First-principles data

BaCa (space group P4/nmm), (100) surface, 11.7 Å film; r2SCAN; density of states within about 0.2 eV of the Fermi level 1.323 states/eV per atom
Ca5InSi2 (space group Fmmm), neutral In-on-Si antisite, 32-atom cell, from the pure elements; PBEsol; formation energy 0.64 eV
Nb<sub>3</sub>Sc<sub>6</sub>LiNa<sub>2</sub>N<sub>12</sub> (space group Fmm2); r2SCAN; energy of mixing from LiSc2NbN4 and NaSc2NbN4 in the Fmm2 structure 0.258 meV/atom
PtPd5Cu6 (space group C2/m), Ag substituting for Cu (next to 6 Pd and 2 Pt), 1 in 18; HSE06 (remark: doubtful: it includes the strain energy of another functional's geometry); substitution energy 0.54 eV
Nb3Ir (space group Pm-3n); LDA; density of states within about 0.4 eV of the Fermi level 0.781 states/eV per atom
Bi<sub>3</sub>In<sub>3</sub>S<sub>8</sub> (space group R-3m), Pb at the In position (Pb<sub>In</sub>) (6-fold site), 1 out of 6; WC (remark: doubtful: it includes the strain energy of another functional's geometry); substitution energy -0.12 eV
SnSSe (space group P2/m), two-dimensional crystal, 2-layer; HSE06+D3; calculated band gap 1.73 eV; vs expt.: SnSSe (alloy, P-3m1): band gap 1.59 eV (nanostructure, diffuse reflectance)
kesterite Cu2ZnSnSe4 (space group I-4), Au substituting for Sn, 1 in 5; r2SCAN; calculated gap between filled and empty levels 0.000 eV
MnMgSi (space group P4/nmm), (100) face, 7.6 Å slab; LDA (remark: doubtful: it includes the strain energy of another functional's geometry); surface energy 1.81 J/m2
Ta<sub>2</sub>CaO<sub>6</sub> (space group C2/m), neutral Ca monovacancy (V<sub>Ca</sub>), 36-atom supercell, elemental reference states; PET-OMat-S (machine-learned potential); formation energy 10.76 eV
ScNbO4 (space group C2/m), (110) surface, 11.1 Å film; HISS+SOC; electron affinity 2.79 eV
Rh6Zn5B (space group Immm), (001) surface, 18.4 Å film; vdW-DF2; density of states within about 0.2 eV of the Fermi level 0.573 states/eV per atom
Pt<sub>4</sub>CaGe<sub>2</sub> (space group P4<sub>2</sub>/mnm), (001) face, 5.9 Å slab; r2SCAN+SOC; work function 4.42 eV
SnIn<sub>8</sub> (space group I4/mmm), (110) face, 20.4 Å slab; LDA (remark: doubtful: it includes the strain energy of another functional's geometry); surface energy 0.58 J/m2
Ti2Rh5Si (space group Pbam), neutral Si-on-Rh antisite (next to 6 Rh, 2 Si and 4 Ti), 32-atom cell; SCAN; density of states within about 0.4 eV of the Fermi level 0.356 states/eV per atom
westerveldite (FeAs), (001) face, 11.8 Å slab; PBEsol+DMFT (remark: not the ground state); largest lasting moment of a d shell in the paramagnet 1.465 μB; largest instantaneous moment of a d shell 2.123 μB; mass enhancement of the quasiparticles 2.267